Computed values

compound; space group; theory; result; experiment
SrCm2O4; Cmcm, No. 63; r2SCAN; "electron mass parallel to the a-axis 0.49 m_0; electron effective mass along b 0.89 m_0; electron effective mass along c 1.7 m_0"; -
zircon gadolinium vanadate; -; r2SCAN; "shear modulus 48.6 GPa; Young's modulus E 130 GPa; Poisson's coefficient ν 0.34; volumetric mass density 5.48 g/cc; incompressibility K 132 GPa; universal anisotropic index 3.1"; density 5.48 g/cm³ (zircon, single crystal), bulk modulus 114.6 GPa (powder, ultrasonic measurements)
NiRu2Ir3; C2/m, No. 12; r2SCAN; "number of electrons in occupied 3d states per Ni atom 8.8; occupied Ni 3d band centre relative to EF -2.09 eV; number of electrons in occupied 4d states per Ru atom 7.2; occupied Ru 4d band centre relative to EF -3.25 eV; number of electrons in occupied 5d states per Ir atom 7.8; occupied Ir 5d band centre relative to EF -3.95 eV"; -
TlCuPaS4; P2_1/m, No. 11; r2SCAN; "imaginary part of the interband dielectric function at 3 eV 4.5; imaginary part of the interband dielectric function at 5 eV 7.3"; -
NbV6Mo; Amm2, No. 38; r2SCAN; "magnitude of CQ(Mo) 0.657 MHz; highest Mo NQR frequency 0.194 MHz"; -
Ca2NiSbO6; P-1; r2SCAN+U; ΔHf -2.23 eV/atom; -
LiSrCeS3; Pnma; HSE06; calculated Eg^dir 2.72 eV; -
Zr3Mn; P4/mmm, No. 123; r2SCAN; "imaginary part of the interband dielectric function at 0.5 eV 83; imaginary part of the interband dielectric function at 0.75 eV 55; imaginary part of the interband dielectric function at 1 eV 53; imaginary part of the interband dielectric function at 1.25 eV 42; imaginary part of the interband dielectric function at 1.5 eV 30; imaginary part of the interband dielectric function at 2 eV 17"; -
K2TlSnCl5; Cmc21; r2SCAN+rVV10; "number of electrons in occupied 3p states per K atom 6.0; VBM-referenced center of mass of the occupied K 3p partial DOS -13.02 eV; number of electrons in occupied 6s states per Tl atom 1.9; VBM-referenced center of mass of the occupied Tl 6s partial DOS -4.03 eV; number of electrons in occupied 6p states per Tl atom 0.8; number of electrons in occupied 5s states per Sn atom 1.9"; -
vanadyl dibromide (VOBr2); Immm, No. 71; r2SCAN+U+rVV10; "average V Bader charge 1.95 e; average O Bader charge -1.03 e; average Br Bader charge -0.46 e"; -
Ba6IrAg2; P21/c; r2SCAN; "elastic stiffness constant C44 8.1 GPa; elastic stiffness constant C55 4.1 GPa; elastic stiffness constant C66 7.3 GPa; elastic stiffness constant C15 -1.5 GPa; elastic stiffness constant C25 1.5 GPa; elastic stiffness constant C35 -1.8 GPa"; -
Sc5Ni2Si; I4/mcm, No. 140; r2SCAN; incompressibility 88 GPa; -
Ag4Zn8Al; Pmm2, No. 25; r2SCAN; average volume per atom 15.8 Å³ per atom; -
Ta2W2Ru; I4/mmm, No. 139; r2SCAN; "CIE L* 80; a* 0.00; b* value -1; C* value in CIELAB color space 1"; -
V2CoNi9; P4/mmm, No. 123; r2SCAN; ΔHf -0.11 eV/atom; -
Sr3Co2CmO8; Cm; r2SCAN+U; "N_4d(EF) of Sr in states/(eV·Sr atom) 0.003; N_3d(EF) of Co in states/(eV·Co atom) 0.13; curium 6d projected DOS at the Fermi energy per eV per curium atom 0.005; curium 5f projected DOS at the Fermi energy per eV per curium atom 0.026; N_2p(EF) of O in states/(eV·O atom) 0.054"; -